Computed values

[r2SCAN] In5Ga7 (P1): average volume per atom = 22.1 Å³/atom
[r²SCAN+rVV10] HgInIBr4 (C2/m): average volume per atom = 42.0 Å³/atom
[r2SCAN] Nb₂PtBe₂ (P4/mbm, no. 127): average volume per atom = 13.4 Å³/atom
[r²SCAN+rVV10] Li₂MgI₂Br₂ (Cmmm, no. 65): average volume per atom = 26.6 Å³/atom
[r²SCAN+rVV10] NaAgMgBr₄ (Imma, no. 74): average volume per atom = 27.4 Å³/atom
[r²SCAN+U+rVV10] Sr₃VBr₈ (C222, no. 21): average volume per atom = 36.6 Å³/atom
[r2SCAN] La₃CmO₄Cl₄ (Pmm2, no. 25): average volume per atom = 19.3 Å³/atom
[r²SCAN+rVV10] Cs₂LiSbBr₆ (Fm3̄m, no. 225): average volume per atom = 33.1 Å³/atom
[r²SCAN+rVV10] cubic Rb₂TeI₆: average volume per atom = 43.1 Å³/atom
[r2SCAN] Y₆Ru₅Cu (Cmmm, no. 65): average volume per atom = 19.7 Å³/atom
[r²SCAN+rVV10] CsOsHBr₆ (P1̄, no. 2): average volume per atom = 28.6 Å³/atom
[r2SCAN] Zr2Pt2Zn (P4/mbm): average volume per atom = 18.7 Å³/atom
[r2SCAN] ZrNbCo (Imma, no. 74): average volume per atom = 17.0 Å³/atom
[r²SCAN+U] K₄Cu₃CdF₁₂ (Im3̄m, no. 229): average volume per atom = 13.9 Å³/atom
[r²SCAN+rVV10] ordered Sr₀.₅Ca₀.₅Y₂S₄ (R3m, no. 160): average volume per atom = 27.3 Å³/atom
[r2SCAN] Mg₆In₂Al (P6̄2m, no. 189): average volume per atom = 21.9 Å³/atom
[r2SCAN] Sr₃Cu₄Al₄ (I4̄3m, no. 217): average volume per atom = 21.6 Å³/atom
[r2SCAN] Mg₄TiPd₅ (P4/mmm, no. 123): average volume per atom = 15.7 Å³/atom
[r²SCAN+rVV10] InSn2Te3 (P-3m1): average volume per atom = 30.9 Å³/atom
[r²SCAN+rVV10] C26H20N2O2S4 (P-1): average volume per atom = 10.3 Å³/atom
[r2SCAN] CsAu(NH₃) (C2/c, no. 15): average volume per atom = 18.0 Å³/atom
[r2SCAN] Ba₂CuO₂F (R3̄m, no. 166): average volume per atom = 21.5 Å³/atom
[r²SCAN+U] Mn₂Cm₃Sb₃O₁₄ (R3̄m, no. 166): average volume per atom = 12.9 Å³/atom
[r²SCAN+U] BaNd₂CoO₅ (Immm, no. 71): average volume per atom = 15.0 Å³/atom; vs lab value: volume 14.87 Å³/atom (diffraction)
[r2SCAN] Zr₃Cu₂Zn₇ (R3̄m, no. 166): average volume per atom = 15.5 Å³/atom
[r2SCAN] KH₂PO₄ (P1̄, no. 2): average volume per atom = 12.1 Å³/atom; vs lab value: KH2PO4 (Fdd2): volume 11.85 Å³/atom (diffraction)
[r²SCAN+rVV10] Gd₂Sc₂BI₅ (C2/m, no. 12): average volume per atom = 31.0 Å³/atom
[r2SCAN] antiperovskite Mn₃ZnN (Pm3̄m, no. 221): average volume per atom = 12.3 Å³/atom; vs lab value: volume 11.88 Å³/atom (diffraction)
[r²SCAN+rVV10] CsRh₅Te₈ (C2/m, no. 12): average volume per atom = 25.8 Å³/atom
[r2SCAN] ZnSnF6 (P-31c): average volume per atom = 12.9 Å³/atom; vs lab value: ZnSnF6 (R-3): volume 13.55 Å³/atom (diffraction)
[r2SCAN] ScPd₂Zn (Fm3̄m, no. 225): average volume per atom = 15.8 Å³/atom
[r2SCAN] SrAl₂Si₂ (P6₃/mmc, no. 194): average volume per atom = 22.6 Å³/atom